{"formula": "hexagonal YSH", "sg": "P-6m2, hexagonal", "case": "(11-20) in-plane biaxial strain of +1.6%, no out-of-plane cell relaxation", "xc": "rMGGAC", "computed band gap [eV]": 2.46}
{"formula": "MgTaNi2", "sg": "Fm-3m", "xc": "r2SCAN", "computed band gap [eV]": 0.00}
{"formula": "low quartz (SiO2)", "case": "under 1.5 GPa pressure", "xc": "M06-SX", "computed band gap [eV]": 8.42, "observed": "SiO2 (quartz, P3121) at ambient pressure: band gap 9.0 eV (approximate)"}
{"formula": "LiVOsGe", "sg": "F-43m", "case": "on the lattice of LiVOsSi", "xc": "PBE0", "computed band gap [eV]": 1.56}
{"formula": "cubic La3CoSb", "sg": "Pm-3m, cubic", "xc": "HSE06", "computed band gap [eV]": 0.00}
{"formula": "cubic CaMgZnAl", "sg": "F-43m, cubic", "xc": "HSE06", "computed band gap [eV]": 0.00}
{"formula": "orthorhombic ScAgTiS4", "sg": "Imma, orthorhombic", "xc": "HSEsol", "computed band gap [eV]": 0.58}
{"formula": "monoclinic CsKCdO2", "sg": "C2/m, monoclinic", "xc": "HSE06", "computed band gap [eV]": 2.12}
{"formula": "tetragonal Al7P2As2Sb3", "sg": "I-4m2, tetragonal", "xc": "r2SCAN", "computed band gap [eV]": 1.21}
{"formula": "tetragonal Ba2ZrSnO6", "sg": "I4/m, tetragonal", "xc": "HSE06", "computed band gap [eV]": 5.94, "observed": "BaZr0.5Sn0.5O3 (alloy, Pm-3m): band gap 4.2 eV (UV-vis diffuse reflectance at room temperature)"}
{"formula": "cubic Mg4TiSiO8", "sg": "F-43m, cubic", "xc": "DD-RSH-CAM", "computed band gap [eV]": 8.57}
{"formula": "cubic BeO", "sg": "Pm-3n, cubic", "xc": "GW (G₀W₀@HSE06)", "computed band gap [eV]": 8.34, "observed": "BeO (P63mc): band gap 10.6 eV"}
{"formula": "tetragonal B4CO4", "sg": "I-4, tetragonal", "case": "under 2.5 GPa pressure", "xc": "HSE06", "computed band gap [eV]": 7.04}
{"formula": "cubic Li2CaSi", "sg": "F-43m, cubic", "xc": "evGW@r2SCAN", "computed band gap [eV]": 0.83}
{"formula": "tetragonal MgZnTe2", "sg": "P-4m2, tetragonal", "case": "(100) in-plane biaxial strain of +1.5%, no out-of-plane cell relaxation", "xc": "GLLB-SC", "computed band gap [eV]": 2.45}
{"formula": "rhombohedral LiBiS2", "sg": "R-3m, rhombohedral", "xc": "DD-r2SCANH", "computed band gap [eV]": 2.21}
{"formula": "tetragonal HfTiMoAu", "sg": "P4mm, tetragonal", "xc": "optB88-vdW", "computed band gap [eV]": 0.00}
{"formula": "orthorhombic MgZnS2", "sg": "Pna21, orthorhombic", "xc": "HSE06", "computed band gap [eV]": 4.04}
{"formula": "orthorhombic Rb2PtSe2", "sg": "Immm, orthorhombic", "xc": "WC", "computed band gap [eV]": 0.89}
{"formula": "hexagonal CaCuP", "sg": "P63/mmc, hexagonal", "xc": "HSE06", "remark": "doubtful", "computed band gap [eV]": 0.45, "observed": "CaCuP (hexagonal, planar Cu-P sheets, P63/mmc): band gap 0.9 eV (film, optical transmission and reflection)"}
{"formula": "hexagonal BaHOBr", "sg": "P63mc, hexagonal", "xc": "HSEsol+SOC", "computed band gap [eV]": 5.64}
{"formula": "Zn2SeCl2", "sg": "P-3m1", "xc": "LDA", "computed band gap [eV]": 0.44}
{"formula": "hcp Ni", "sg": "P63/mmc", "case": "+1.5% shear strain between [1-100] and [11-20]", "xc": "r2SCAN+rVV10", "computed band gap [eV]": 0.00, "observed": "unstrained Ni (phase not stated): band gap 0 eV (a metal, no gap)"}
{"formula": "monoclinic Ga4TeSe2S", "sg": "Pm, monoclinic", "xc": "rev-vdW-DF2", "computed band gap [eV]": 0.77}
{"formula": "Cs2HgGeCl6", "sg": "Fm-3m", "xc": "HSE06", "computed band gap [eV]": 1.41}
{"formula": "cubic Y3InO", "sg": "Pm-3m, cubic", "case": "cell parameters taken from Y3AlO", "xc": "HISS", "computed band gap [eV]": 0.00}
{"formula": "rhombohedral Sr2Au3Ge", "sg": "R-3m, rhombohedral", "case": "(0001) biaxial strain, ε = +1.5%", "xc": "HISS", "computed band gap [eV]": 0.00}
{"formula": "monoclinic ZnBr3", "sg": "C2, monoclinic", "case": "cell parameters taken from CdBr3", "xc": "GAM", "computed band gap [eV]": 2.17}
{"formula": "tetragonal Rb3AgBr2", "sg": "I4/mmm, tetragonal", "case": "cell parameters taken from Cs3AgBr2", "xc": "r2SCANh", "computed band gap [eV]": 2.40}
{"formula": "cubic VCu", "sg": "Pm-3m, cubic", "xc": "MS1", "computed band gap [eV]": 0.00}
{"formula": "cotunnite HfO2", "case": "(001) biaxial strain, ε = -2.4%", "xc": "GW (G₀W₀@r2SCAN)", "computed band gap [eV]": 4.83, "observed": "HfO2 (phase not stated): band gap 6.0 eV (gate oxide)"}
{"formula": "BaPb2O3", "sg": "Immm", "xc": "LDA", "computed band gap [eV]": 0.73}